Computed values

| formula | symmetry | system | functional | remark | result | experimental value |
|---|---|---|---|---|---|---|
| NiCo₂HfO₆ | R3, #146 | under biaxial strain of +0.8% in the (0001) plane | MACE-MPA-0 (machine-learned potential) | - | energy relative to the unstrained cell 1.088 meV/atom; mean in-plane stress, positive in tension 2.056 GPa | - |
| C₆H₈N₂O₂ | P2₁/c, #14 | P = 1.5 GPa | HSE06+D3 | - | calculated band gap 3.13 eV | - |
| In₄NPAs₂ | P3m1, #156 | P = 4 GPa | DFT-r2SCAN | - | density of states within about 0.2 eV of the Fermi level 0.075 states/eV per atom | - |
| C₁₀H₁₂N₂O₄ | P1̄, #2 | - | DSH | - | calculated smallest direct gap 7.154 eV | - |
| Ru₇Al | Fm3̄m, #225 | [110], [001] shear strain component = +6.75% | DFT-PBEsol | - | shear stress 12.87 GPa | - |
| ordered InTe₀.₅Se₀.₅ | P6̄m2, #187 | P6̄m2 ordered phase, 0% dissimilar pairs | PET-MAD-S 1.6+D3(BJ) (machine-learned potential) | - | bulk modulus 27 GPa | - |
| TaGe₂ | Pnma, #62 | - | r2SCAN+SOC | - | density of states within about 0.4 eV of the Fermi level 0.423 states/eV per atom | - |
| Ga3AlP4 | Cm | - | DFT-r2SCAN | - | mean distance from the P site to its 4 nearest neighbours 2.363 Å | - |
| ordered AlAs₀.₈₇₅Sb₀.₁₂₅ | R3, #146 | - | TASK | - | hole mass (harmonic mean over directions) 0.275 m_e; median energy of the optical transitions 4.862 eV | - |
| B2 VRu | Pm3̄m, #221 | P = 12 GPa | DFT-r2SCAN | - | density of states within about 0.2 eV of the Fermi level 1.449 states/eV per atom; mean Fermi velocity 3.407 10⁵ m/s | - |
| IrAg₂CuAl₄ | P3m1, #156 | - | TPSS | - | density of states within about 0.2 eV of the Fermi level 0.225 states/eV per atom | - |
| BeCd₄S₅ | I4̄, #82 | under biaxial strain of +2.25% in the (001) plane | DFT-r2SCAN | - | volume 23.0 Å³/atom | - |
| WCl₆ | R3̄, #148 | - | HLE17 | doubtful | hole mass (harmonic mean over directions) 5.882 m_e | - |
| Ta₃Mo₅ | Imm2, #44 | P = 8 GPa | DFT-r2SCAN | - | density of states within about 0.2 eV of the Fermi level 0.458 states/eV per atom | - |
| Zn₂InSb₂ | I4/mmm, #139 | - | r2SCAN+SOC | - | density of states within about 0.2 eV of the Fermi level 0.310 states/eV per atom | - |
| Cs2Rb2HgSb2 | R-3m | -1% biaxial strain in the (0001) plane | DFT-HSE06 | - | lattice constant a 6.339 Å; lattice constant c 31.83 Å; density 3.962 g/cm³; mean distance to the nearest neighbour 3.349 Å; shortest distance from Sb to its first shell of neighbours 2.671 Å; longest distance from Sb to its first shell of neighbours 2.671 Å | - |
| MoAs2 | C2/m | +1% biaxial strain in the (010) plane | DFT-PBEsol | - | volume 16.8 Å³/atom | unstrained MoAs2 (C2): volume 16.77 Å³/atom (diffraction) |
| BaMn₂Sn₂ | I4/mmm, #139 | - | HSEsol | - | density of states within about 0.2 eV of the Fermi level 0.127 states/eV per atom; largest spin moment on one atom 4.299 μB | - |
| NbPt₃ | P2₁/m, #11 | - | DFT-r2SCAN | - | density of states within about 0.4 eV of the Fermi level 0.475 states/eV per atom | - |
| TaMo3Se6Te2 | Cm | - | rev-vdW-DF2 | doubtful: it includes the strain energy of another functional's geometry | energy of formation -0.54 eV/atom | - |
| ordered AgAlS₁.₅Te₀.₅ | C2, #5 | - | DFT-PBEsol | doubtful | hole mass (harmonic mean over directions) 0.426 m_e | - |
| Re₃Pt₁₂Cu | P4/mmm, #123 | - | DFT (LDA) | - | density of states within about 0.4 eV of the Fermi level 1.156 states/eV per atom | - |
| Gd₂CN₂O₂ | P3̄m1, #164 | - | mTASK | - | largest spin moment on one atom 6.773 μB | - |
| ordered YLiSe₀.₇₅S₀.₂₅Te | Pm, #6 | - | r2SCAN+SOC | doubtful | mean electron mass 1.01 m_e | - |
| ordered Mn₂Ga₀.₅Al₀.₅N | P6̄m2, #187 | - | DFT-PBEsol | - | density of states within about 0.2 eV of the Fermi level 0.649 states/eV per atom; spin polarisation near the Fermi level -33.71 %; largest spin moment on one atom 1.601 μB | - |
| V₁₀Ru | C2/m, #12 | under biaxial strain of -1% in the (001) plane | DFT-PBEsol | - | volume 12.8 Å³/atom | - |
| OsIn₃ | P4₂/mnm, #136 | - | DFT-PBEsol | - | calculated smallest direct gap 0.666 eV | - |
| YC | P6₃/mmc, #194 | - | optB88-vdW | - | energy of formation 0.09 eV/atom | - |
| LiCoC₄O₄ | P4̄3m, #215 | P = 4 GPa | DD-RSH-CAM | - | calculated smallest direct gap 7.487 eV | - |
| Ce3Ni2B2N3 | I4/mmm | +1% biaxial strain in the (001) plane | PET-OMat-S (machine-learned potential) | - | energy relative to the unstrained cell 2.216 meV/atom; mean in-plane stress, positive in tension 2.695 GPa | - |
| SnMnO₄ | P2₁/c, #14 | - | MACE-MPA-0 (machine-learned potential) | without LO-TO splitting | top optical phonon 673 cm-1 | - |
| Mn₂S₃ | R3̄c, #167 | under biaxial strain of -1% in the (0001) plane | DFT-PBEsol | - | net moment 0.00 μB/atom | - |